Computed values

[PBEsol] tetragonal SnTi2PbO6 (P4/mmm) (remark: doubtful): conduction-band effective mass = 0.65 mₑ
[rev-vdW-DF2] trigonal AgSb2AlTe5 (P3m1): heat of formation = -0.16 eV/atom
[PBEsol] Hf2TiVO8 (Cm), +1.2% biaxial strain in the (001) plane (remark: doubtful): E_strained − E_unstrained = 2.876 meV/atom
[PBEsol] hexagonal LuYH6O6 (P-6): crystal density = 5.287 g/cm³, mean nearest-neighbour distance = 1.177 Å, lattice parameter a = 6.201 Å, unit cell dimension c = 3.451 Å, ⟨dNN⟩ (Lu site, 6-fold coordination) = 2.354 Å
[PBE] YScIn2N4 (Pmm2), -0.8% uniaxial strain along [100] (remark: doubtful): harmonic average of the effective mass of holes over crystal directions = 0.596 mₑ
[SevenNet-0 (machine-learned potential)] AgSbO2 (C2/m): cell volume per atom = 18.2 Å³ per atom
[HSE06@PBE] cubic antiperovskite Ca3SbN: theoretical lowest direct bandgap = 1.328 eV
[PBEsol] tetragonal TaSbSe5 (I4mm): cell volume per atom = 44.7 Å³ per atom
[rev-vdW-DF2] trigonal W2Se3Te (P3m1), +3% biaxial strain in the (0001) plane, other dimensions held: E_strained − E_unstrained = 23.71 meV/atom, avg. in-plane stress (+ = tension) = 5.557 GPa
[EAM (force field)] rhombohedral Cu4Ni (R-3m): elastic stiffness coefficient c44 = 48.42 GPa, νH = 0.314, longitudinal acoustic velocity (polycrystalline average) = 4.869 km/s, transverse elastic wave velocity in the polycrystal = 2.538 km/s, Debye temperature ΘD from the average sound velocity = 373.0 K
[r2SCAN] triclinic silver orthovanadate (Ag3VO4) (P-1), +3% biaxial strain in the (001) plane: lattice parameter a = 5.135 Å, b = 5.790 Å, unit cell dimension c = 9.328 Å, crystal density = 6.118 g/cm³, mean nearest-neighbour distance = 1.904 Å, shortest Ag–X distance (X in the first shell) = 2.155 Å
[r2SCAN] monoclinic NbTaN2 (Pm), +2% uniaxial strain along [100]: electronic DOS in a window of about ±0.4 eV centered on the Fermi energy = 0.120 states/eV per atom, E_strained − E_unstrained = 6.014 meV/atom, uniaxial stress (tension positive) = 8.580 GPa
[optB88-vdW] orthorhombic La2Sr3K2O7 (Immm), +2.4% uniaxial strain along [100]: theoretical bandgap energy = 2.31 eV
[HSEsol] 4H-SiC (P63mc): theoretical bandgap energy = 3.10 eV [lab value: band gap = 3.26 eV (4H polytype)]
[rVV10] SnZnS2 (P4mm), at 2 GPa: cell volume per atom = 22.7 Å³ per atom
[GFN1-xTB (tight binding)] face-centered cubic niobium: cell volume per atom = 19.2 Å³ per atom [lab value: Nb (Im-3m): volume = 18.07 Å³/atom (diffraction)]